First-principles data

Hf2Si (I4/mcm) by LDA → enthalpy of formation -0.79 eV/atom; vs experiment: formation enthalpy = -190 kJ/mol (298 K)
Ti2Pt2SiGe (P-4m2) by PBEsol → polycrystalline transverse sound velocity 2.683 km s⁻¹, Θ_D (elastic) 348.6 K
VRhGe (F-43m) by PBEsol → wavenumber of the lowest-lying optical phonon at the Brillouin zone centre (negative if imaginary) 219.5 cm^-1, linear birefringence (e-ray index minus o-ray index) 0.000
AlGa4N5 (I-4m2, no. 119) by PET-OMAD-S (machine-learned potential) → enthalpy of formation -0.78 eV/atom
marcasite-type OsSb2 by r2SCAN → mean atomic volume 21.7 Å³ per atom; vs experiment: volume = 21.24 Å³/atom (298 K, diffraction)
Na2K2OSe (P4mm, no. 99) by MACE-MPA-0 (machine-learned potential) → max. Γ phonon freq. (computed cell) 266.7 cm^-1
InB4NAs4 (R3m), +2.4% biaxial strain in the (10-10) plane by GFN1-xTB (tight binding) → mean atomic volume 13.9 Å³ per atom
As2Se3 (R-3m, no. 166), +1.2% biaxial strain in the (0001) plane by HSE06+D3 → strain along the (0001) plane normal -1.082 %
AlAgCa2Te4 (I-42m, no. 121) by MVS → reciprocal of the direction-averaged inverse hole effective mass 2.282 m₀
AuAgN4Te2 (P-1, no. 2), -0.75% uniaxial strain along [010] by HSE06+D3 → wavenumber of the lowest-lying optical phonon at the Brillouin zone centre (negative if imaginary) 27.62 cm^-1
VHf3CN3 (I4mm, no. 107) by TPSS (remark: not the ground state) → net spin moment 0.24 μB per atom
RbK4CuO2Se (P4/mmm) by MACE-MPA-0 (machine-learned potential) → enthalpy of formation -1.14 eV/atom
InMnV (I4mm, no. 107) by optB88-vdW → DOS within ~0.2 eV of E_F 1.101 states/eV per atom, mean Fermi velocity ⟨v_F⟩ 2.019 10⁵ m/s
SnInMn (Pmmm, no. 47) by HSE06 → net spin moment 0.00 μB per atom
Pd2CaP2 (P4/mmm, no. 123) by LDA → enthalpy of formation -0.90 eV/atom
ZnSr3N2O (P4/mmm, no. 123) by revTPSS → enthalpy of formation -1.19 eV/atom
TaAs2 (P6_422, no. 181) by r2SCAN → mean atomic volume 16.7 Å³ per atom
InRuZr2 (P4/mmm, no. 123), at 4 GPa by PBEsol → mean atomic volume 18.8 Å³ per atom
HfTeCl2 (R3m, no. 160) by PET-MAD-S 1.6 (machine-learned potential) → mean atomic volume 22.8 Å³ per atom
MgPb3Se2Te2 (R3m, no. 160), +2% biaxial strain in the (10-10) plane, other dimensions held by r2SCAN → theoretical bandgap 0.88 eV
monoclinic Ga2S3 (Cc) by MN12-SX → theoretical minimum vertical band gap 3.013 eV; vs experiment: band gap = 3.05 eV (monoclinic, single crystal, 300 K, thermoreflectance)
Ta2ZrVGe2 (I4mm, no. 107) by HSE06 → mean atomic volume 17.4 Å³ per atom
Al4PtNi3 (Pmmm, no. 47), on the lattice of Ru3PtAl4 by HSE06 → DOS within ~0.2 eV of E_F 0.277 states/eV per atom
GaLiSe2 (P-4m2, no. 115) by SevenNet-l3i5 (machine-learned potential) → Voigt–Reuss–Hill shear modulus 15.55 GPa, E_Hill 40.79 GPa, elastic stiffness constant C11 72.23 GPa, elastic stiffness constant C12 13.61 GPa, elastic stiffness constant C13 25.33 GPa, elastic stiffness constant C33 52.68 GPa
MgCdZn5Te7 (R3m) by MACE-MPA-0 (machine-learned potential) (remark: without LO-TO splitting) → top zone-centre optical mode 254 cm^-1
AuCs5O2Te (P4/mmm, no. 123) by PBEsol → theoretical bandgap 1.24 eV
brownmillerite In2Sr2O5 by r2SCAN (remark: without LO-TO splitting) → top zone-centre optical mode 688 cm^-1
CuAu2Mg3 (Cmmm, no. 65) by PET-OMat-S (machine-learned potential) → enthalpy of formation -0.44 eV/atom
AgCu2B (R3m, no. 160), on the lattice of Pd2AgB by PBEsol → basal-plane ρλ 9.543 10⁻¹⁶ Ω m², ρλ product along [001] 12.48 10⁻¹⁶ Ω m²
P2O2Se (I4/mmm, no. 139) by HSE06 → theoretical bandgap 0.00 eV
MnKCsF2Cl4 (I-4m2, no. 119) by PBEsol+DMFT → largest persistent d-electron local moment in the paramagnet 3.142 Bohr magnetons, max. instantaneous d moment 3.334 Bohr magnetons
AgCd2Nb (P4/mmm, no. 123) by mBEEF → enthalpy of formation 0.06 eV/atom